{"formula": "UAl4", "sg": "Imma", "xc": "PBE", "largest local moment [μB]": 2.02, "spontaneous magnetization [T]": 0.00, "magnitude of the spin polarization at the Fermi level [%]": 0.0, "magnetic energy difference ΔE = E_other − E_FM (lowest-energy other order) [meV per magnetic atom]": -69}
{"formula": "NaBa2Fe3O9", "sg": "P63/mmc", "xc": "r²SCAN+U", "largest local moment [μB]": 3.85, "spontaneous magnetization [T]": 0.00, "magnetic energy difference ΔE = E_other − E_FM (lowest-energy other order) [meV per magnetic atom]": -9.3}
{"formula": "monoclinic Mn(NH3)O", "sg": "P2_1/m", "xc": "r²SCAN+rVV10", "largest local moment [μB]": 3.83, "spontaneous magnetization [T]": 0.00, "magnetic energy difference ΔE = E_other − E_FM (lowest-energy other order) [meV per magnetic atom]": -133.6}
{"formula": "tetragonal MnVO4", "sg": "I4_1md", "xc": "PBE+U", "largest local moment [μB]": 3.35, "spontaneous magnetization [T]": 0.74, "magnetic energy difference ΔE = E_other − E_FM (lowest-energy other order) [meV per magnetic atom]": 44}
{"formula": "orthorhombic BaGdAuSe3", "sg": "Cmcm", "xc": "r²SCAN+rVV10", "remark": "the magnetic order is undecided", "largest local moment [μB]": 6.98, "spontaneous magnetization [T]": 0.00, "magnetic energy difference ΔE = E_other − E_FM (lowest-energy other order) [meV per magnetic atom]": 0.0}
{"formula": "hexagonal Ti3SbH", "sg": "P6_3/mmc", "xc": "r2SCAN", "largest local moment [μB]": 0.40, "spontaneous magnetization [T]": 0.34, "magnitude of the spin polarization at the Fermi level [%]": 28, "magnetic energy difference ΔE = E_other − E_FM (lowest-energy other order) [meV per magnetic atom]": 16}
{"formula": "ScPd2Al3", "sg": "P6/mmm", "xc": "r2SCAN", "remark": "the magnetic order is undecided", "largest local moment [μB]": 0.09, "spontaneous magnetization [T]": 0.01, "magnitude of the spin polarization at the Fermi level [%]": 17, "magnetic energy difference ΔE = E_other − E_FM (lowest-energy other order) [meV per magnetic atom]": 3}
{"formula": "rhombohedral Mn4Co3Al", "sg": "R3m", "xc": "r2SCAN", "largest local moment [μB]": 3.35, "spontaneous magnetization [T]": 1.19, "magnitude of the spin polarization at the Fermi level [%]": 100, "magnetic energy difference ΔE = E_other − E_FM (lowest-energy other order) [meV per magnetic atom]": -125}
{"formula": "rhombohedral FeIrO3", "sg": "R3c", "xc": "r2SCAN", "largest local moment [μB]": 3.69, "spontaneous magnetization [T]": 0.00, "magnetic energy difference ΔE = E_other − E_FM (lowest-energy other order) [meV per magnetic atom]": -121}
{"formula": "trigonal CdNi4Mn7F24", "sg": "P312", "xc": "HSE06", "largest local moment [μB]": 4.27, "spontaneous magnetization [T]": 0.70, "magnetic energy difference ΔE = E_other − E_FM (lowest-energy other order) [meV per magnetic atom]": -22}
{"formula": "cubic rubidium ferrite", "sg": "Fd-3m", "xc": "r²SCAN+U", "largest local moment [μB]": 3.62, "spontaneous magnetization [T]": 0.00, "magnetic energy difference ΔE = E_other − E_FM (lowest-energy other order) [meV per magnetic atom]": -419, "lab value": "RbFeO2 (Pbca): ordered moment 3.925 μB (for Fe, neutron powder diffraction)"}
{"formula": "CaFe2AsN", "sg": "Cmcm", "xc": "r2SCAN", "largest local moment [μB]": 2.48, "spontaneous magnetization [T]": 0.00, "magnitude of the spin polarization at the Fermi level [%]": 0.0, "magnetic energy difference ΔE = E_other − E_FM (lowest-energy other order) [meV per magnetic atom]": -365}
{"formula": "tetragonal Mn2Co4GaAl", "sg": "P4/mmm", "xc": "r2SCAN", "largest local moment [μB]": 2.96, "spontaneous magnetization [T]": 1.09, "magnitude of the spin polarization at the Fermi level [%]": 23, "magnetic energy difference ΔE = E_other − E_FM (lowest-energy other order) [meV per magnetic atom]": 38}
{"formula": "rhombohedral Cs3Mo2Br9", "sg": "R3m", "xc": "r²SCAN+U+rVV10", "largest local moment [μB]": 2.23, "spontaneous magnetization [T]": 0.00, "magnetic energy difference ΔE = E_other − E_FM (lowest-energy other order) [meV per magnetic atom]": -32}
{"formula": "triclinic Cr7O12", "sg": "P-1", "xc": "r²SCAN+U", "largest local moment [μB]": 2.23, "spontaneous magnetization [T]": 1.10, "magnitude of the spin polarization at the Fermi level [%]": 100, "magnetic energy difference ΔE = E_other − E_FM (lowest-energy other order) [meV per magnetic atom]": 21}
{"formula": "cubic Ba2Cr2N5", "sg": "I2_13", "xc": "r2SCAN", "largest local moment [μB]": 0.40, "spontaneous magnetization [T]": 0.08, "magnitude of the spin polarization at the Fermi level [%]": 100, "magnetic energy difference ΔE = E_other − E_FM (lowest-energy other order) [meV per magnetic atom]": 28}
{"formula": "cubic TiFeRh2", "sg": "Fm-3m", "xc": "r2SCAN", "largest local moment [μB]": 3.42, "spontaneous magnetization [T]": 0.90, "magnitude of the spin polarization at the Fermi level [%]": 54, "magnetic energy difference ΔE = E_other − E_FM (lowest-energy other order) [meV per magnetic atom]": 63}
{"formula": "triclinic LiCrO(SO4)", "sg": "P-1", "xc": "r²SCAN+U", "largest local moment [μB]": 2.25, "spontaneous magnetization [T]": 0.00, "magnetic energy difference ΔE = E_other − E_FM (lowest-energy other order) [meV per magnetic atom]": -37}
{"formula": "monoclinic nickel(III) phosphate", "sg": "C2/c", "xc": "r2SCAN", "remark": "the magnetic order is undecided", "largest local moment [μB]": 0.97, "spontaneous magnetization [T]": 0.20, "magnitude of the spin polarization at the Fermi level [%]": 20, "magnetic energy difference ΔE = E_other − E_FM (lowest-energy other order) [meV per magnetic atom]": 3.3}
{"formula": "RbPd2F5", "sg": "Imma", "xc": "r²SCAN+rVV10", "largest local moment [μB]": 1.36, "spontaneous magnetization [T]": 0.00, "magnetic energy difference ΔE = E_other − E_FM (lowest-energy other order) [meV per magnetic atom]": -15}
{"formula": "tetragonal MnPd2Sn3", "sg": "P-4m2", "xc": "r2SCAN", "largest local moment [μB]": 4.28, "spontaneous magnetization [T]": 0.40, "magnitude of the spin polarization at the Fermi level [%]": 5, "magnetic energy difference ΔE = E_other − E_FM (lowest-energy other order) [meV per magnetic atom]": 6}
{"formula": "orthorhombic FeV2SbO8", "sg": "Cmmm", "xc": "r²SCAN+U", "largest local moment [μB]": 3.99, "spontaneous magnetization [T]": 0.00, "magnetic energy difference ΔE = E_other − E_FM (lowest-energy other order) [meV per magnetic atom]": -34.3}
{"formula": "tetragonal Sr3Fe2O5Cl2", "sg": "I4/mmm", "xc": "r²SCAN+rVV10", "largest local moment [μB]": 3.59, "spontaneous magnetization [T]": 0.00, "lab value": "ordered moment 4.4 μB (for Fe, at a low temperature, by neutron diffraction, on a powder)"}
{"formula": "Cr3ReB2", "sg": "Fmm2", "xc": "r2SCAN", "largest local moment [μB]": 1.22, "spontaneous magnetization [T]": 0.00, "magnitude of the spin polarization at the Fermi level [%]": 1, "magnetic energy difference ΔE = E_other − E_FM (lowest-energy other order) [meV per magnetic atom]": -16}
{"formula": "monoclinic Mg3Cr2O6", "sg": "C2/m", "xc": "r²SCAN+U", "largest local moment [μB]": 2.44, "spontaneous magnetization [T]": 0.00, "magnetic energy difference ΔE = E_other − E_FM (lowest-energy other order) [meV per magnetic atom]": -19}
{"formula": "monoclinic oxovanadium(IV) hydroxide", "sg": "C2/c", "xc": "r²SCAN+U", "remark": "the magnetic order is undecided", "largest local moment [μB]": 0.74, "spontaneous magnetization [T]": 0.23, "magnetic energy difference ΔE = E_other − E_FM (lowest-energy other order) [meV per magnetic atom]": 0.0}
{"formula": "orthorhombic U2CSe2", "sg": "Pnma", "xc": "r²SCAN+rVV10", "largest local moment [μB]": 2.11, "spontaneous magnetization [T]": 0.45, "magnitude of the spin polarization at the Fermi level [%]": 100, "magnetic energy difference ΔE = E_other − E_FM (lowest-energy other order) [meV per magnetic atom]": 24}
{"formula": "trigonal cobaltous oxide", "sg": "P-3m1", "xc": "r²SCAN+U", "remark": "the magnetic order is undecided", "largest local moment [μB]": 2.63, "spontaneous magnetization [T]": 0.11, "magnitude of the spin polarization at the Fermi level [%]": 18, "magnetic energy difference ΔE = E_other − E_FM (lowest-energy other order) [meV per magnetic atom]": -38, "lab value": "CoO (rock salt, Fm-3m): ordered moment 3.8 μB (for Co)"}
{"formula": "orthorhombic UBr3Cl", "sg": "Imm2", "xc": "r²SCAN+rVV10", "remark": "the magnetic order is undecided", "largest local moment [μB]": 1.97, "spontaneous magnetization [T]": 0.16, "magnetic energy difference ΔE = E_other − E_FM (lowest-energy other order) [meV per magnetic atom]": 0.0}
{"formula": "orthorhombic Cs2OsO4", "sg": "Amm2", "xc": "r2SCAN", "largest local moment [μB]": 0.66, "spontaneous magnetization [T]": 0.00, "magnetic energy difference ΔE = E_other − E_FM (lowest-energy other order) [meV per magnetic atom]": -59}
{"formula": "Cs3CoO4", "sg": "Pmma", "xc": "r²SCAN+U", "largest local moment [μB]": 2.84, "spontaneous magnetization [T]": 0.00, "magnetic energy difference ΔE = E_other − E_FM (lowest-energy other order) [meV per magnetic atom]": -296}
{"formula": "trigonal iron(III) oxyfluoride", "sg": "P31m", "xc": "HSE06", "largest local moment [μB]": 3.93, "spontaneous magnetization [T]": 0.60, "magnetic energy difference ΔE = E_other − E_FM (lowest-energy other order) [meV per magnetic atom]": -225, "lab value": "FeOF (tetragonal, P42/mnm): ordered moment 4.8 μB (for Fe, neutron diffraction)"}